K$_{2}$AlTlTe$_{4}$ (No. 121)
functional: HSE
density: 4.923 g/cm³
mean distance to the nearest neighbour: 2.928 Å
lattice constant a: 8.722 Å
lattice constant c: 7.271 Å
mean distance from Tl to its 4 nearest neighbours: 2.872 Å
mean distance from Al to its 4 nearest neighbours: 2.656 Å

TiMnRhSn (No. 216)
functional: r²SCAN
density: 9.160 g/cm³
mean distance to the nearest neighbour: 2.673 Å
lattice constant a: 6.173 Å
mean distance from the Rh site to its 8 nearest neighbours: 2.673 Å

MgTiGa$_{6}$ (No. 123)
functional: r²SCAN
density: 6.250 g/cm³
mean distance to the nearest neighbour: 2.824 Å
lattice constant a: 5.740 Å
lattice constant c: 3.956 Å
mean distance from the Ti site to its 12 nearest neighbours: 2.832 Å

HfTiZnCu (No. 99)
functional: r²SCAN
density: 9.187 g/cm³
mean distance to the nearest neighbour: 2.676 Å
lattice constant a: 3.179 Å
lattice constant c: 6.355 Å
mean distance from the Zn site to its 14 nearest neighbours: 2.882 Å

La$_{2}$O$_{3}$ (No. 60)
functional: r²SCAN
density: 6.272 g/cm³
mean distance to the nearest neighbour: 2.388 Å
lattice constant a: 8.922 Å
lattice constant b: 6.190 Å
lattice constant c: 6.248 Å
mean distance from the La site to its 6 nearest neighbours: 2.458 Å
experiment: La2O3 (P-3m1): density 6.51 g/cm³ (approximate)

MgHg5Se4Te2 (P31m)
functional: r²SCAN
density: 7.151 g/cm³
mean distance to the nearest neighbour: 2.677 Å
lattice constant a: 7.679 Å
lattice constant c: 7.269 Å
mean distance from the Hg site to its 4 nearest neighbours: 2.743 Å

AuTe2S (Cm)
functional: r²SCAN
density: 7.412 g/cm³
mean distance to the nearest neighbour: 2.524 Å
lattice constant a: 8.283 Å
lattice constant b: 3.817 Å
lattice constant c: 7.316 Å
β of the conventional cell: 110.3 °

YHfB4 (P6/mmm)
functional: r²SCAN
density: 7.877 g/cm³
mean distance to the nearest neighbour: 2.103 Å
lattice constant a: 3.199 Å
lattice constant c: 7.387 Å
mean distance from the Hf site to its 12 nearest neighbours: 2.518 Å

Zr$_{2}$VGa$_{3}$ (No. 166)
functional: r²SCAN
density: 7.164 g/cm³
mean distance to the nearest neighbour: 2.753 Å
lattice constant a: 5.280 Å
lattice constant c: 12.75 Å
mean distance from the Ga site to its 6 nearest neighbours: 2.632 Å

Mg$_{2}$LaTaO$_{6}$ (No. 12)
functional: r²SCAN
density: 5.738 g/cm³
mean distance to the nearest neighbour: 2.008 Å
lattice constant a: 10.91 Å
lattice constant b: 5.345 Å
lattice constant c: 5.204 Å
β of the conventional cell: 117.7 °

Ca3BN3 (P4/mmm)
functional: r²SCAN
density: 2.817 g/cm³
mean distance to the nearest neighbour: 1.898 Å
lattice constant a: 3.547 Å
lattice constant c: 8.108 Å
mean distance from the Ca site to its first shell of neighbours: 2.495 Å
experiment: a = 3.549, c = 8.214 Å (diffraction)

Zr$_{4}$W$_{4}$Al$_{3}$Ga (No. 38)
functional: GGA-PBEsol
density: 9.723 g/cm³
mean distance to the nearest neighbour: 2.726 Å
lattice constant a: 5.385 Å
lattice constant b: 5.386 Å
lattice constant c: 14.73 Å
mean distance from the W site to its 8 nearest neighbours: 2.709 Å